Simulation summary

Within DFT-PBEsol, Li₂SrSe₂ (P3̄m1, trigonal) is found to have a V/N of 22.7 Å3/atom.
MgB₂C₂ (Pnnm, orthorhombic) was studied in PET-MAD-S 1.6 (machine-learned potential), where its V/N equals 9.2 Å3/atom.
CuAgCdGeS₂Te₂ (C2, monoclinic) was studied in mTASK, where its electron effective mass m* equals 0.14 mₑ.
Within DFT-r2SCAN, ordered Ba₀.₇₅Sr₀.₂₅O (Pm3̄m, cubic) (remark: without LO-TO splitting) is found to have a highest-frequency Γ mode without LO–TO splitting of 234 1/cm.
SrN3Br (P21/m) was studied in BEEF-vdW, where its V/N equals 19.5 Å3/atom.
Within DFT-PBEsol, ZrPdNiGa (F4̄3m, cubic) (remark: without LO-TO splitting) is found to have a highest-frequency Γ mode without LO–TO splitting of 200 1/cm.
lutetium hafnate (C2/m, monoclinic) was studied in MACE-MPA-0 (machine-learned potential), where its lowest q = 0 optical phonon frequency ν_opt (minus sign if imaginary) equals 67.35 1/cm.
CaMg₂H₆ (P4/mmm, tetragonal) (+2.4% biaxial strain parallel to (110)) was studied in DFT-PBEsol, where its V/N equals 12.0 Å3/atom.
Sn₂Bi₂Te₄S (Cm, monoclinic) was studied in DFT-r2SCAN, where its E_form equals -0.23 eV atom⁻¹.
Ca₂Pd₂Mg (Immm, orthorhombic) was studied in vdW-DF-cx, where its V/N equals 22.2 Å3/atom.
Within PET-OMAD-S (machine-learned potential), NbNi3 (Pmmn) (+2% uniaxial strain along [010]) is found to have a V/N of 12.0 Å3/atom. Experiment gives unstrained NbNi3 (Pmmn) a volume of 12.32 Å³/atom (diffraction).
Within WC, SrCaMo₂O₈ (I4̄, tetragonal) is found to have a computed electronic band gap of 3.51 eV.
Within DFT-PBEsol, TiNbSi₂ (C2/m, monoclinic) is found to have a V/N of 14.9 Å3/atom.
Within DFT-HSE06, fluorite calcium fluoride ([001]–[110] shear strain: +3.38%) is found to have a computed electronic band gap of 9.45 eV. Experimentally, unstrained CaF2 (Fm-3m) has a band gap of 12.0 eV (298 K).
Within EAM (force field), Ta₅Pd₂ (I4/mmm, tetragonal) (remark: without LO-TO splitting) is found to have a highest-frequency Γ mode without LO–TO splitting of 158 1/cm.
Within DFT-HSE06, LiCd2GaS4 (I-42m) (+3% biaxial strain in the (001) plane) (remark: doubtful: two programs disagree under PBEsol) is found to have a shortest S–X distance (X in the first shell) of 2.296 Å.
LiSrCuCl₃F₃ (P1, triclinic) was studied in TM (remark: not the ground state; doubtful: it includes the strain energy of another functional's geometry), where its E_form equals -2.08 eV atom⁻¹.
Within DFT-HSE06, ω-iron is found to have a computed electronic band gap of 0.00 eV. Experiment gives Fe (Im-3m) a band gap of 0 eV (a metal, no gap).
In3Ga3Sb2P4 (Cm) was studied in DFT-r2SCAN, where its electron effective mass m* equals 0.08 mₑ.
Within DFT-PBEsol, Cd₃BeS₃Te (P3m1, trigonal) is found to have an incompressibility of 56 GPa.
Pb₂Si (P3m1, trigonal) was studied in LDA (VWN), where its density of states within about 0.2 eV of the Fermi energy equals 0.218 states/eV per atom.
Within DFT-PBEsol, RbPN2 (Fd-3m) (remark: doubtful) is found to have a directionally averaged hole effective mass (harmonic mean) of 0.701 mₑ.
LaNiIn₃ (I4̄m2, tetragonal) was studied in rMS-RPBEl, where its V/N equals 23.8 Å3/atom.
ScNiGa (P6₃/mmc, hexagonal) was studied in SG4, where its density of states within about 0.2 eV of the Fermi energy equals 0.502 states/eV per atom.